| Crystal | Space group | System | expt. | Method | Mean atomic volume [Å3/atom] |
|---|---|---|---|---|---|
| hexagonal dicobalt boride | P6₂22 | - | Co2B (I4/mcm): volume = 8.85 Å³/atom (diffraction) | r²SCAN | 9 |
| triclinic AgCa₂F₇ | P1̄ | - | - | r²SCAN | 14 |
| triclinic FeVO(PO₄) | P1̄ | - | - | r2SCAN+U | 11 |
| orthorhombic CsHIF₇ | Amm2 | - | CsHIF7 (P-1): volume = 16.32 Å³/atom (120 K, diffraction) | GGA-PBE | 19 |
| cubic Mg₃Co₈Ni₁₂B₆ | Fm3̄m | - | - | GGA-PBEsol | 10 |
| hexagonal NbBe₄Si | P6̄m2 | - | - | r²SCAN | 10 |
| rhombohedral La₂IrI₂ | R3̄m | - | - | GGA-PBE | 38 |
| monoclinic Na₂ICl₃ | C2/m | - | - | r²SCAN | 27 |
| orthorhombic Yb₂ZrS₄ | Cmmm | - | - | r²SCAN | 23 |
| orthorhombic LuNi | Pnma | - | - | r²SCAN | 18 |
| CoNiPt2 | P4/mmm | - | - | r²SCAN | 13 |
| Cs4RaU3O12 | Cm | no spin | - | r2SCAN+rVV10 | 21 |
| rhombohedral LiY₂CuSe₄ | R3m | - | - | r²SCAN | 23 |
| monoclinic AgNi₂Cl₆ | C2/m | - | - | r²SCAN | 22 |
| tetragonal KInTe₂ | I4/mcm | - | volume = 33.78 Å³/atom (296 K, diffraction) | HSEsol | 34 |
| monoclinic HgAu₂Se₂ | C2/c | - | - | HSE | 38 |
| orthorhombic chlorine pentafluoride | Cmc2₁ | - | - | r2SCAN+rVV10 | 13 |
| orthorhombic ScTiFe₂Co₂ | Imm2 | - | - | GGA-PBE | 13 |
| orthorhombic perovskite lutetium cobaltite | - | - | volume = 10.01 Å³/atom (diffraction) | GGA-PBE | 10 |
| tetragonal Rb₂NiFeO₄ | I4̄ | - | - | GGA-PBE | 17 |
| rhombohedral titanium trichloride | R32 | - | TiCl3 (R-3): volume = 24.04 Å³/atom (diffraction) | GGA-PBE | 24 |
| Zn3Ga2Te2O12 | P1 | - | - | r²SCAN | 12 |
| fluorite-type tin dioxide | Fm3̄m | - | SnO2 (P42/mnm): volume = 11.97 Å³/atom (diffraction) | HSE | 11 |
| tetragonal ScMgAu₄ | P4/mmm | - | - | r²SCAN | 18 |
| monoclinic NbV₂Cl₇ | C2/m | - | - | r2SCAN+U+rVV10 | 23 |
| orthorhombic Cs₂TiS₃ | Cmcm | - | - | r2SCAN+rVV10 | 37 |
| rhombohedral TlMo₆Se₈ | R3̄ | - | - | r²SCAN | 22 |
| rhombohedral BiB₂O₃F₃ | R3 | - | - | HSE | 11 |
| malayaite (CaSnSiO₅) | - | - | volume = 12.17 Å³/atom (diffraction) | GGA-PBE | 13 |
| monoclinic LiBi₂AuSe₄ | C2/c | - | - | r2SCAN+rVV10 | 25 |
| YPt4Be4 | P4/nmm | - | - | GGA-PBEsol | 13 |
| rhombohedral Li₂GeCl₆ | R3̄ | - | - | r²SCAN | 22 |